Simulation summary

## Ge₂N₂O (space group Cmc2₁), biaxial ε_∥ = -2%, (010) plane
AM05 results
calculated minimum direct band gap: 2.930 eV

## diplatinum silicide (space group I4/mmm)
MACE-MPA-0 (machine-learned potential) results
remark: doubtful; without LO-TO splitting
highest optical phonon frequency at Γ: 304 1/cm

## NiPt₂Ru (space group P4/mmm)
SCAN results
remark: doubtful
Fermi velocity averaged over the Fermi surface: 2.982 10⁵ m/s

## PbSi₅C₃Ge₃ (space group P3m1)
PET-OMAD-S (machine-learned potential) results
C44: 45.28 GPa

## Al₅TaC₄Si₂ (space group P3̄m1)
LDA results
formation energy from the elements: -0.02 eV/atom

## LiMoTa₂ (space group Fm3̄m)
PBEsol results
calculated density: 12.14 g/cm^3
mean nearest-neighbor separation: 2.743 angstrom
a: 6.335 angstrom
Li-site bond length averaged over the 8 nearest neighbours: 2.743 angstrom

## anatase-type ZrO2 (space group I41/amd), -1% uniaxial strain along [001]
LDA results
calculated band gap: 3.81 eV
expt.: unstrained ZrO2 (phase not stated): band gap 5.7 eV (approximate)

## AuCu3-type Pb₃La
RPBE results
mean atomic volume: 31.8 Å³/atom
expt.: volume 30.16 Å³/atom (diffraction)

## Ir₅La (space group P6/mmm)
MACE-MPA-0 (machine-learned potential) results
lowest zone-center optical phonon frequency (negative if imaginary): 32.13 1/cm

## β-GaNi
PBEsol results
calculated density: 8.993 g/cm^3
mean nearest-neighbor separation: 2.488 angstrom
a: 2.873 angstrom
Ni-site bond length averaged over the 8 nearest neighbours: 2.488 angstrom
expt.: a = 2.87 Å (B2)

## Ag2ZnSiSe4 (space group I-4), -1% uniaxial strain along [100]
PBE results
remark: doubtful
hole effective mass (harmonic mean over directions): 0.283 m_e

## Au₅K (space group P6/mmm)
PBEsol results
a: 5.677 angstrom
calculated density: 13.64 g/cm^3
mean nearest-neighbor separation: 2.855 angstrom
expt.: a = 5.663, c = 4.483 Å (diffraction)

## rock-salt KCl (space group Fm-3m)
PBE results
a: 6.359 angstrom
calculated density: 1.926 g/cm^3
mean nearest-neighbor separation: 3.179 angstrom
expt.: a = 6.29 Å (face-centered cubic, powder), density 1.99 g/cm³ (300 K)

## ZrNb₃O₈ (space group Pmm2)
MACE-MPA-0 (machine-learned potential) results
lowest zone-center optical phonon frequency (negative if imaginary): -98.83 1/cm

## Ti8C5 (space group R-3m), +1.5% uniaxial strain along [0001], other dimensions held
PET-OMAD-S (machine-learned potential) results
total energy per atom referenced to zero strain: 2.507 meV per atom
uniaxial normal stress (compression negative): 4.370 GPa

## NiCo₃Si₈ (space group Pmmm)
MACE-MPA-0 (machine-learned potential) results
formation energy from the elements: -0.47 eV/atom